Calculated properties

* Pb2CdO2Cl2 (C2/m): rev-vdW-DF2 average volume per atom 21.9 Å3/atom
* chalcopyrite MgSiP2 (I-42d): r²SCAN average volume per atom 20.9 Å3/atom [measured: volume 20.65 Å³/atom (diffraction)]
* PbSm3Ga5O14 (P3): r²SCAN average volume per atom 12.9 Å3/atom
* Al2(CN2)Br4 (C2/m): r2SCAN+D4 average volume per atom 26.8 Å3/atom
* BiBrF2 (Pmmn): r2SCAN+rVV10 average volume per atom 20.5 Å3/atom
* ZrRuTe (F-43m): r²SCAN average volume per atom 20.8 Å3/atom
* ordered Mg0.625Hg0.375 (P6_3/mcm): r2SCAN+rVV10 average volume per atom 21.1 Å3/atom [measured: volume 21.90 Å³/atom (diffraction)]
* Ge2Br (P-3m1): r2SCAN+D4 average volume per atom 27.3 Å3/atom
* LiMgCd (Pnma): r²SCAN average volume per atom 19.7 Å3/atom
* Na3NbO4 (I-43m): r²SCAN average volume per atom 12.1 Å3/atom [measured: Na3NbO4 (C2/m): volume 12.25 Å³/atom (300 K, diffraction)]
* TlICl (I4/mmm): r2SCAN+rVV10 average volume per atom 42.5 Å3/atom
* FeF2 (Pbca): r²SCAN average volume per atom 11.2 Å3/atom [measured: FeF2 (P42/mnm): volume 12.17 Å³/atom (diffraction)]